* Ge8S2Te5Se, 2D form: PBEsol (remark: doubtful) EA 3.53 eV
* TiVO4 (P-421m), (100) slab, 9.1 Å thin film: r2SCAN+D3(BJ)-ATM EA 5.45 eV
* calcite CaCO3 (R-3c), Cl substituting for O, 1 in 24: HSE06@PBE (remark: doubtful) calculated widest gap in the density of states around EF 2.998 eV
* In5GaN6 (P3m1), neutral vacancy on the N sublattice (VN) (site 1 of 6), 36-site supercell, all Δμ = 0 relative to the elemental phases: PBE+D3 (remark: doubtful: it includes the strain energy of another functional's geometry) E_form 1.67 eV
* WGeSi (I4mm), (100) surface, 9.8 Å film: optB88-vdW workfunction 4.88 eV
* PdNiIn3 (P3m1): PBEsol min. optical phonon freq. at Γ (imag. as negative) 96.12 cm^-1
* disilicon dinitride oxide (Si2N2O), film, in (010) orientation,, thickness ≈ 8 Å, P substituted for the outermost N: PBEsol EA 4.01 eV
* magnesium metasilicate (MgSiO3) (C2/m), (100) slab, 18.5 Å thin film: vdW-DF calculated band gap Eg 4.69 eV; vs lab value: bulk MgSiO3 (enstatite, Pbca): band gap 8.8 eV (300 K, normal-incidence specular reflectance)
* orthorhombic germanium selenide, 2D form, 2 layers thick: LDA (remark: doubtful) cleavage energy Ecl 0.43 J/m2
* FeB-type titanium monosilicide, (001) slab, 7.5 Å thin film: PBE workfunction 4.06 eV
* MnGa, (110) film, about 9 Å thick ({100} on the underlying cubic axes), with Al for the outermost Ga: LDA magnetic moment 1.11 Bohr magnetons per atom
* GaAl4AsP4 (I-4): SevenNet-l3i5+D3(BJ) (machine-learned potential) transverse sound velocity vt of the polycrystalline aggregate 3.607 km s⁻¹, Debye temperature derived from elastic moduli 437.8 K
* PbCaO2 (Pmma), (100) slab, 4.9 Å thin film: SevenNet-l3i5 (machine-learned potential) surface formation energy 0.23 J/m2
* rutile germania, (001) slab, 7.2 Å thin film: PW91 (remark: doubtful: it includes the strain energy of another functional's geometry) surface formation energy 1.98 J/m2
* Sc2InAlN4 (I-4m2), Cd substituting for Sc (CdSc) (site 1 of 2), 1/8 substitution: r2SCAN (remark: doubtful) calculated widest gap in the density of states around EF 1.943 eV
* monoclinic indium monoselenide, 2D form, 4 layers thick: LDA EA 4.55 eV; vs lab value: InSe (layered, R3m): electron affinity 4.45 eV (few layers)
* LiZn3 (P63/mmc), (0001) slab, 6.4 Å thin film: PBEsol calculated band gap Eg 0.00 eV
* TeSe (C2): rSCAN (remark: doubtful: it includes the strain energy of another functional's geometry) ΔH_mix from the P3121 end members Te and Se -21.34 meV/atom
* LaSH (P4/nmm), (100) surface, 16.3 Å film: PBE E_vac − E_VBM 3.66 eV
* CsCl-type MgAu, (110) slab, 16.1 Å thin film: PBE+D3 workfunction 4.14 eV
* Hf3SnS5Se2Te (Cm): PET-MAD-S 1.6 (machine-learned potential) bulk modulus B0 43 GPa
* Na4MgTe2BrCl (I4mm): PET-MAD-S 1.6 (machine-learned potential) E_form -1.38 eV per atom
* Si4CGe3 (Amm2), Sb substituting for Si (SbSi) (next to 2 C), 1/16 substitution: PBE ΔE_sub -0.38 eV
* PdNiSi2 (Pmn21): PBEsol bulk modulus B0 176 GPa
* AgHF2 (R-3m), (11-20) surface, 3.7 Å film: HSE06@PBE EA 3.49 eV
* NiAs-type titanium arsenide, (11-20) slab, 5.4 Å thin film: PBEsol workfunction 4.25 eV
* TiNbO4 (F222): PBEsol magnetic moment 0.09 Bohr magnetons per atom
* Fe2CoAu (Pmmm): LDA magnetic moment 1.74 Bohr magnetons per atom
* CoCu (P-6m2), (11-20) slab, 3.7 Å thin film: PBE electronic DOS in a window of about ±0.2 eV centered on the Fermi energy 1.030 states/eV per atom, spin polarization near EF -65.64 %, maximum local spin moment 1.914 Bohr magnetons
* GaAl3B2N6 (Cm), neutral vacancy on the B sublattice (VB) (site 2 of 2), cell size N_atoms = 36: PBEsol calculated widest gap in the density of states around EF 3.465 eV, calculated HOMO-LUMO gap 0.000 eV
* NbMoB4 (Pmmm): LDA electronic DOS in a window of about ±0.4 eV centered on the Fermi energy 0.408 states/eV per atom
* MgHf2O5 (Cmcm), (001) slab, 10.4 Å thin film: r2SCAN avg. NN distance rNN 1.954 Å, slab thickness between the outermost nuclei 9.299 Å, closest atom–atom distance 1.831 Å